Computed values

brownmillerite-type Ca2CoAlO5 by hybrid DFT (HSE06) => band gap by HSE06 0.00 eV
CdCl2-type nickel dichloride in R-3m, no. 166 by hybrid DFT (HSE06) => band gap by HSE06 4.24 eV [expt.: band gap 4.7 eV (single crystal, 100 K, photoconductivity)]
nickel(III) fluoride in C2/c, no. 15 by hybrid DFT (HSE06) => band gap by HSE06 1.66 eV
CsLuO2 in P4/nmm by hybrid DFT (HSE06) => band gap by HSE06 4.10 eV